First-principles data

ZrBeB (space group P-6m2) was studied in r²SCAN, where its bulk modulus equals 177 GPa.

Within r²SCAN, SrFe2S3 (space group Pmc21) is found to have a bulk modulus of 38 GPa.

Within r²SCAN, RhSbAs (space group P21/c) is found to have a bulk modulus of 131 GPa.

Within r²SCAN, LiLaMg2 (space group F-43m) is found to have a bulk modulus of 33 GPa.

Within r2SCAN+D4, Si6As8Se3 (space group P31m) is found to have a bulk modulus of 26 GPa.

Within r²SCAN, Ba2CuTe4 (space group P-4m2) is found to have a bulk modulus of 41 GPa.

Within PBEsol, Nb5As4Se (space group P-6m2) is found to have a bulk modulus of 173 GPa.

Within r2SCAN+U, CuSc3O5 (space group Pbam) is found to have a bulk modulus of 155 GPa.

Within r²SCAN, Sc4NiB6 (space group Cmmm) is found to have a bulk modulus of 168 GPa.

Within r2SCAN+U, LuTaV2O6 (space group R3) is found to have a bulk modulus of 170 GPa.

Ba3FeWMoO9 (space group P4mm) was studied in r²SCAN, where its bulk modulus equals 132 GPa.

InSiPS (space group R3m) was studied in r2SCAN+rVV10, where its bulk modulus equals 36 GPa.

Y5RhAu9 (space group Cm) was studied in r²SCAN, where its bulk modulus equals 108 GPa.

Within r2SCAN+rVV10, rhombohedral InSe is found to have a bulk modulus of 28 GPa. In the lab, it shows a bulk modulus of 34.6 GPa (the Reuss average, a lower bound, from the elastic constants).

NaLiAg6Ni2Pd2O12 (space group R3) was studied in r2SCAN+U, where its bulk modulus equals 138 GPa.

Within r²SCAN, Mg5Al6O14 (space group R3) is found to have a bulk modulus of 173 GPa.